Calculated properties

CuNi2O4 [Fd-3m], neutral missing Cu atom, 28-atom supercell, referenced to the pure elements / PBE (remark: doubtful: it includes the strain energy of another functional's geometry) / E_f 1.17 eV
WSnSe4 [P-6m2], Sb atom occupying a Se lattice site (next to 3 W), with 25% antimony / LDA+SOC (remark: doubtful: the average over energy may be far from the value at the Fermi level itself, and can even change the other way) / density of states within about 0.4 eV of the Fermi energy 0.391 states/eV per atom
InGaS3 [R32] / HSE06 / calculated maximum bandgap in the neighbourhood of the Fermi energy 1.460 eV / calculated E_LUMO − E_HOMO 1.460 eV; vs measured: InGaS3 (P61): band gap 2.73 eV (imaging spectroscopic ellipsometry)
Ru6Ga5Al [Pmmm] / PBE / cell length a 3.022 angstrom / b lattice parameter 6.047 angstrom / c-axis lattice parameter 9.070 angstrom
BP, (110) film, about 11 Å thick, with As for the outermost P / r2SCAN+rVV10 / calculated direct band gap 1.711 eV
RuTe2 [Pa-3], (001) surface, 12.8 Å film / r2SCAN / calculated direct band gap 0.546 eV
tetragonal tungsten disilicide, (101) face, 14.8 Å slab / PBEsol / workfunction 5.08 eV; vs measured: WSi2 (I4/mmm): work function 4.7 eV (approximate mid-value of reported values)
PtPdZn2 [Cmcm] / PBEsol / density of states within about 0.2 eV of the Fermi energy 0.191 states/eV per atom